Simulation summary

Compound  Space group  System  Functional  Calculated E<sub>gap</sub> [eV]  lab value
monoclinic hafnium silicate  #12  constrained to the HfTiO<sub>4</sub> lattice  hybrid DFT (HSE06)  5.47  unstrained HfSiO4 (amorphous): band gap = 6.0 eV
orthorhombic K<sub>2</sub>LiVS<sub>4</sub> (potassium lithium vanadium sulfide)  #70  -  hybrid DFT (HSE06)  2.57  -
tetragonal In<sub>5</sub>P<sub>3</sub>Bi<sub>2</sub>  #119  -  optB88-vdW  0.00  -
kieserite-type MgH<sub>2</sub>SeO<sub>5</sub>  -  +1.5% uniaxial strain parallel to [010]  HSE06@PBE  5.41  -
tetragonal BaFBr  #129  constrained to the SrFBr lattice  PBE+D3(BJ)  5.02  -
tetragonal Tl<sub>4</sub>PbTe<sub>3</sub> (thallium lead telluride)  #140  (001) in-plane biaxial strain of +2.25%, no out-of-plane cell relaxation  DFT (r2SCAN)  0.65  unstrained Tl4PbTe3 (tetragonal, I4/mcm): band gap = 0.19 eV (single crystal, ellipsometry / UV-vis diffuse reflectance)
tetragonal BaPbRu<sub>2</sub>O<sub>6</sub> (barium lead ruthenium oxide)  #125  -  LAK  0.00  -
orthorhombic Sn<sub>2</sub>GePb<sub>5</sub>  #25  -  DFT-LDA  0.00  -